Computed values

When Hg3Zn5S5Se3 in P3m1 (+2.4% biaxial strain in the (0001) plane) is calculated with r²SCAN, the volume is 23.7 Å³/atom. We ran GGA-PBEsol on cubic Hf3Sn in Pm-3n and found that its volume is 21.0 Å³/atom. We ran GGA-PBEsol on hexagonal LaCuAs in P6_3/mmc and found that its volume is 20.7 Å³/atom. When tetragonal TaIrAl in I4mm is calculated with GGA-PBEsol, the volume is 15.0 Å³/atom. We ran LDA on SnGe5N8 in F-43m (-1.6% biaxial strain in the (001) plane) and found that its volume is 10.0 Å³/atom. We ran r²SCAN+rVV10 on orthorhombic Cr2Mn in Cmcm and found that its volume is 11.0 Å³/atom. We ran GGA-PBEsol on RhIr2Mg3 in P4/mmm and found that its volume is 14.6 Å³/atom. When Zr6FeIn2 in P-62m is calculated with HSE, the volume is 21.5 Å³/atom. We ran HSE on Na2ScAsS4 in P2/m and found that its volume is 20.1 Å³/atom. When trigonal InAl5AsSb5 in P3m1 (pressurized to 6 GPa) is calculated with r²SCAN, the volume is 26.8 Å³/atom. We ran LDA on orthorhombic ordered Mg0.75Zn0.25O in Pmmm and found that its volume is 9.1 Å³/atom. We ran r²SCAN on monoclinic RbNaMgO2 in C2/c (pressurized to 10 GPa) and found that its volume is 13.9 Å³/atom. We ran GGA-PBEsol on hexagonal Rb2AuCuTe2 in P-6m2 and found that its volume is 31.8 Å³/atom. We ran rev-vdW-DF2 on tetragonal Na2CaSbH in P4/mmm and found that its volume is 21.5 Å³/atom. When CuGeAsTe in R3m is calculated with GGA-PBEsol, the volume is 24.2 Å³/atom. We ran PBEsol+D3(BJ) on cubic zinc telluride in F-43m (+0.8% uniaxial strain parallel to [111]) and found that its volume is 26.9 Å³/atom. In the lab, unstrained ZnTe (F-43m) shows a volume of 28.22 Å³/atom (diffraction). We ran r²SCAN on Cs2TeBr6 in I4/mmm and found that its volume is 37.6 Å³/atom. As measured, Cs2TeBr6 (Fm-3m) has a volume of 35.71 Å³/atom (diffraction). When orthorhombic NbRh5 in Cmmm (biaxially strained by -1.2% in the (001) plane) is calculated with r²SCAN, the volume is 14.1 Å³/atom. When trigonal YAgS2 in P3m1 is calculated with PET-MAD-S 1.6+D3(BJ) (machine-learned potential), the volume is 23.0 Å³/atom. When rhombohedral TeSe2 in R-3m (biaxially strained by +3% in the (0001) plane) is calculated with CHGNet 0.3.0+D3(BJ) (machine-learned potential) (remark: doubtful: it relaxed to a cell whose proportions differ from the given one's by over 8%), the volume is 26.2 Å³/atom. We ran LDA on orthorhombic Li5AgCu4 in Cmmm and found that its volume is 12.6 Å³/atom. When orthorhombic Ga2BSb3 in Imm2 is calculated with HISS, the volume is 24.3 Å³/atom. We ran PET-OMat-S (machine-learned potential) on cubic BaFeO3 in Pm-3m (biaxially strained by -1.5% in the (001) plane) and found that its volume is 12.8 Å³/atom. In the lab, unstrained BaFeO3 (R3m) shows a volume of 13.08 Å³/atom (293 K, diffraction). We ran r²SCAN on Mo2WB2 in P4/mbm and found that its volume is 11.4 Å³/atom.